| compound | symmetry | case | functional | remark | calculated energy band gap [eV] | measured |
|---|---|---|---|---|---|---|
| tetragonal GeO₂ | - | uniaxial strain ε = +1% along [001] | PBE | - | 0.81 | unstrained GeO2 (rutile, P42/mnm): band gap = 4.68 eV |
| WTaSe₂Te₂ | P3m1 | - | PBE | - | 0.00 | - |
| HfO2 | P-3m1 | - | HSE06@PBE | - | 6.29 | HfO2 (phase not stated): band gap = 5.8 eV (approximate value) |
| litharge (PbO) | - | - | HSE06 | - | 1.90 | band gap = 1.92 eV (α-PbO litharge, tetragonal) |
| La₂Ir₂Ga₃Sb₃ | Cm | +2% (001) biaxial strain, out-of-plane dimension fixed | rSCAN | - | 0.00 | - |
| wurtzite GaP | P63mc | - | PBE | - | 1.27 | GaP (wurtzite, P63mc): band gap = 2.13 eV (nanostructure, 4 K) |
| zinc blende CdTe | F4̄3m | uniaxial strain ε = -1% along [111] | B3LYP | - | 1.87 | unstrained CdTe (cubic, F-43m): band gap = 1.45 eV |
| AgCu₅Sn₂ | Pm | biaxial ε∥ = +2%, (010) plane | optB88-vdW | - | 0.00 | - |
| RuCo₂PtSi₈ | R3m | -3% (0001) biaxial strain, out-of-plane dimension fixed | PBE | - | 0.00 | - |
| rock salt AgCl | Fm3̄m | - | HSE06@PBE | - | 2.36 | band gap = 3.2 eV (indirect) |
| Ge₃Si₃N₈ | R3 | sheared by +1.5% between the [0001] and [112̄0] axes | PBEsol | - | 3.02 | - |
| TaAs | I4₁md | biaxial ε∥ = +1.5%, (110) plane | PBEsol | - | 0.00 | - |
| LaBiAl₂O₆ | I4̄2m | - | HSE06@PBE | - | 3.91 | - |
| ilmenite-type MgSiO₃ | - | - | HSE06@PBE | - | 8.39 | MgSiO3 (enstatite, Pbca): band gap = 8.8 eV (300 K, normal-incidence specular reflectance) |
| ScFeCl₆ | - | free-standing 2D crystal, strained -1% along both in-plane axes | PBEsol | doubtful | 0.64 | - |
| WSeTe | P-6m2 | +3% biaxial strain in the (0001) plane, other dimensions held | PBE0@PBE | - | 1.45 | - |